DFT results

Calculations on MgPd2 (space group Pnma, no. 62) with DFT-PBEsol yield a DOS near EF (about ±0.4 eV) of 0.396 states/eV per atom.

Calculations on AlGa2In3P3Sb3 (space group P31m, no. 157) (P31m chemical order, 67% hetero-pairs) with N12 yield a cell volume per atom of 26.6 Å³/atom.

Calculations on Ba3CrO9Ta2 (space group P-3m1, no. 164) with r²SCAN+rVV10 yield a formation energy from the elements of -3.21 eV/atom.

With MN15-L, we obtain for CrRh3 (space group Pm-3m, no. 221) (+3.6% [111] uniaxial strain) (remark: doubtful) a DOS near EF (about ±0.2 eV) of 1.095 states/eV per atom, a mean Fermi velocity ⟨vF⟩ of 4.388 10⁵ m/s, a spin polarisation near the Fermi level of 24.26 % and a largest on-site spin moment of 3.562 Bohr magnetons.

Calculations on AlNaSi (space group P4/nmm, no. 129) ((001)-plane biaxial strain: -1%) with PBEsol+D3(BJ) yield a calculated band gap of 0.00 eV. In experiments on unstrained AlNaSi (P4/nmm), the band gap is 0 eV (a metal, no gap).

With HSE12s, we obtain for Ga7P2As4Sb (space group R3m) a calculated minimum vertical band gap of 0.581 eV.

Calculations on L12 Fe3Ga (space group Pm-3m, no. 221) ([111] axis strained by -2.25%, remaining dimensions unchanged) with DFT-PBEsol yield an average nearest-neighbor distance of 2.506 Å, a d_min(Fe–first shell) of 2.506 Å and a maximum distance from Fe to its first-shell neighbors of 2.544 Å.

Calculations on Ga2Te5 (space group I4/m) (+1% uniaxial strain along [100]) with evGW0@r²SCAN yield a calculated band gap of 1.83 eV. As measured, Ga2Te5 (I4/m) has a smallest direct gap of 1.36 eV (film, optical absorption corrected for scattering).

Calculations on CaCu2O3 (space group Pmmn, no. 59) ((001)-plane biaxial strain: -1%) with DFT-PBEsol yield a DOS near EF (about ±0.4 eV) of 0.278 states/eV per atom, a total energy per atom referenced to zero strain of 1.292 meV per atom and an avg. in-plane stress (+ = tension) of -1.777 GPa.

Calculations on an ultrathin sheet of HfS6Sn2 (in-plane εxx = εyy = +1.2%) with PET-OMat-S (machine-learned potential) yield a total energy per atom referenced to zero strain of 2.832 meV per atom and an average in-plane stress σ2D (+ tensile, − compressive) of 0.938 N/m.

With DFT-PBEsol, we obtain for Mo2NbSi2V3 (space group Pmm2, no. 25) (+1% [010] uniaxial strain) a cell volume per atom of 13.9 Å³/atom.

Calculations on ReSnS2Se2 (space group P-3m1) with LDA+SOC yield a DOS near EF (about ±0.2 eV) of 0.713 states/eV per atom and a largest on-site spin moment of 0.050 Bohr magnetons.